Computed values

MS-B86bl gives BaSrInAsO6 (F-43m) an atomic volume of 13 Å^3/atom.
r2SCAN meta-GGA predicts that PtCs2Cl2Br2 (Pmm2) has a lattice parameter a of 4.840 Å, a unit-cell parameter b of 7.594 Å, a lattice parameter c of 7.586 Å, a density of 4.118 g/cc and a nearest-neighbor distance averaged over all atoms of 2.714 Å.
HSE06 hybrid DFT predicts that InRbF2Cl2 (P4/mmm) (cell parameters taken from CsInF2Cl2) has a nearest-neighbor distance averaged over all atoms of 2.475 Å and an average of the 8 shortest interatomic distances from the Rb site of 3.497 Å.
HSE06+BSE predicts that InScN2 (P-4m2) ([001] axis strained uniaxially by +0.75%) has a real part of the complex refractive index at 589 nm with excitonic effects of 2.813.
SevenNet-0 (machine-learned potential) gives AuCs2I (R-3m) a bulk elastic modulus of 8 GPa.
PBE0+SOC gives Cd5SSe3Te (R3m) (-2.4% uniaxial strain along [11-20]) a calculated minimum direct energy gap of 1.067 eV, a strain energy Es of 2.565 meV per atom and a uniaxial stress (tension positive) of -1.167 GPa.
DFT (PBEsol) predicts that Sn2Ni (Fm-3m) (remark: without LO-TO splitting) has a highest Γ-point phonon frequency of 167 cm⁻¹.
r2SCAN meta-GGA gives Ti3Ta3Ge2Si (P-62m) (cell parameters taken from Zr3Ti3Ge2Si) a density of electronic states g(E) within roughly 0.2 eV on either side of the Fermi level of 0.879 states/eV per atom.
r2SCAN meta-GGA gives Zr4C5 (I4/m) (cell parameters taken from Ti4C5) a lowest Γ-point phonon frequency excluding acoustic modes (imaginary reported as negative) of -110.0 cm⁻¹.
DFT (PBEsol) predicts that chalcopyrite silver gallium ditelluride has an atomic volume of 30 Å^3/atom. As measured, it has a volume of 29.51 Å³/atom (diffraction).
r2SCAN meta-GGA gives Ba2SrW2O9 (R-3m) a lattice parameter a of 5.663 Å, a lattice parameter c of 20.92 Å, a density of 7.494 g/cc, a nearest-neighbor distance averaged over all atoms of 2.081 Å, a shortest Ba nearest-neighbour distance of 2.828 Å and a distance from barium to the furthest atom in its first coordination sphere of 3.028 Å.
DFT-LDA gives Hf2Nb2GeSi (P4mm) a heat of formation of -0.4 eV/atom.